DFT results

Formula	Symmetry	System	Method	Remark	Result	measured
Bi$_{2}$TeI	R$\bar{3}$m, no. 166	Br$_{Te}$, 25% Br substitution	PBE+D3(BJ)	doubtful	net spin moment of the cell 0.306 μB; largest spin moment on one atom 0.098 μB	-
Nb$_{2}$P$_{2}$SeS	Imm2, no. 44	-	PBE	-	density of states within about 0.4 eV of the Fermi level 0.497 states/eV per atom	-
SrIr$_{2}$	Fd$\bar{3}$m, no. 227	-	PBE	doubtful: the average over energy may be far from the value at the Fermi level itself, and can even change the other way	density of states within about 0.4 eV of the Fermi level 1.007 states/eV per atom	-
ScGa$_{3}$C$_{3}$(11$\bar{2}$0) surface	P$\bar{6}$m2, no. 187	t$_{film}$ = 5.1 Å	r2SCAN	-	work function 3.9 eV	-
TiW$_{2}$B$_{6}$	R$\bar{3}$m, no. 166	-	PBE	-	density of states within about 0.4 eV of the Fermi level 0.397 states/eV per atom	-
BaFe$_{2}$Al$_{9}$	P6/mmm, no. 191	neutral V$_{Fe}$, 24-atom supercell	PBEsol	-	mean outward shift of the defect site's first shell of neighbours 0.004 Å; largest shift of a host atom 0.095 Å	-
ordered MgS$_{0.8}$Te$_{0.2}$(11$\bar{2}$0) surface	R$\bar{3}$m, no. 166	t$_{film}$ = 7.5 Å	PBEsol	-	surface energy 0.7 J/m2	-
cubic BaZrO$_{3}$	Pm$\bar{3}$m, no. 221	Rb$_{Ba}$, substitution level 1/8	RPBE	doubtful: it includes the strain energy of another functional's geometry	substitution energy 4.3 eV	-
LaYAl$_{2}$O$_{6}$	R32, no. 155	neutral La$_{Y}$, 40-atom supercell	PBEsol	-	theoretical widest gap near the Fermi level 4.361 eV; theoretical gap between filled and empty levels 4.361 eV	-
TaSSe	P3m1, no. 156	As$_{Se}$ (site 4 of 4), 25% As substitution	LDA	-	density of states within about 0.4 eV of the Fermi level 0.738 states/eV per atom	-
Sb$_{2}$SeTe$_{2}$	R3m, no. 160	two-dimensional structure, 1 monolayer	PW91	-	mean electron effective mass 0.11 m_e	-
Pt$_{3}$SSe$_{5}$	P3m1, no. 156	Sb$_{Se}$ (site 3 of 5), 5% Sb substitution	rev-vdW-DF2	-	lattice constant a 3.766 Å; lattice constant c 14.83 Å; mean distance from the doped site to its 3 nearest neighbours 2.648 Å; change in volume per atom 0.430 %	-
Fe	Fm-3m	(001) surface, 3.4 Å film	r2SCAN	doubtful	work function 4.9 eV	Fe (Im-3m): work function 4.67 eV ((001) face)
WMoGe$_{2}$Si$_{2}$(010) surface	Amm2, no. 38	t$_{film}$ = 9.3 Å	r2SCAN+SOC	-	work function 4.3 eV	-
AlVC$_{2}$(11$\bar{2}$0) surface	P3m1, no. 156	t$_{film}$ = 8.5 Å	rev-vdW-DF2	doubtful: it includes the strain energy of another functional's geometry	surface energy 2.2 J/m2	-
SnGe2ZnO4	Pmm2	-	rVV10	-	formation energy -1.2 eV/atom	-
WMoS2Te2	Cm	-	PBE0@PBE	-	theoretical band gap 1.6 eV	-
InGaZnO$_{4}$	R3m, no. 160	-	PW91	-	theoretical widest gap near the Fermi level 1.117 eV; theoretical gap between filled and empty levels 1.117 eV	InGaZnO4 (R-3m): band gap 3.27 eV (powder, optical gap)
Sc$_{2}$InGaO$_{6}$	R3, no. 146	Sn$_{Ga}$, substitution level 1/4	PBE	-	substitution energy 2.0 eV	-
wurtzite CdSe	P63mc	(10-10) surface, 3.7 Å film	LDA	-	ionization energy 5.7 eV	CdSe (P63mc): ionisation energy 6.65 eV
cobalt blue (CoAl$_{2}$O$_{4}$)	-	neutral V$_{O}$, 28-atom supercell	LDA	-	net spin moment of the cell 0.063 μB; largest spin moment on one atom 2.423 μB	-
BiSb$_{3}$SeTe$_{5}$	Cm, no. 8	two-dimensional structure, 1 monolayer	PBE+D3(BJ)	-	electron affinity 4.3 eV	-
Hf2ZrSnSe8	-	sheet	LDA	-	theoretical band gap 0.0 eV	-
RhTaO$_{4}$(110) surface	I4$_{1}$md, no. 109	t$_{film}$ = 4.7 Å	revTPSS	doubtful: it includes the strain energy of another functional's geometry	surface energy 1.1 J/m2	-
C	R-3m	sheet, 1 layer	PBE	-	work function 4.3 eV	C (graphene, P63/mmc): work function 4.6 eV (monolayer)
In2GaAs3	P3m1	-	RPBE	-	theoretical gap between filled and empty levels 0.000 eV	-
LaNiBN(100) surface	P4/nmm, no. 129	t$_{film}$ = 5.6 Å	r2SCAN	-	density of states within about 0.2 eV of the Fermi level 0.494 states/eV per atom	-
NbNO(110) surface	I4$_{1}$md, no. 109	t$_{film}$ = 5.6 Å	HSE06@PBE	-	ionization energy 7.2 eV	-
In$_{3}$La$_{3}$TlGa$_{2}$	P3, no. 143	Pb$_{Ga}$ (next to 3 In and 6 La), substitution level 1/6	PBE	-	substitution energy 0.2 eV	-
IrCu	P-6m2	(11-20) surface, 8.0 Å film	PBE	doubtful: it includes the strain energy of another functional's geometry	surface energy 2.1 J/m2	-
HfTa$_{3}$C$_{4}$	R$\bar{3}$m, no. 166	neutral Hf$_{Ta}$ (site 1 of 2), 32-atom supercell	PBE	-	density of states within about 0.4 eV of the Fermi level 0.283 states/eV per atom	-
Li$_{2}$CdPd	Fm$\bar{3}$m, no. 225	In$_{Cd}$, 12.5% In substitution	AM05	doubtful	density of states within about 0.4 eV of the Fermi level 0.318 states/eV per atom	-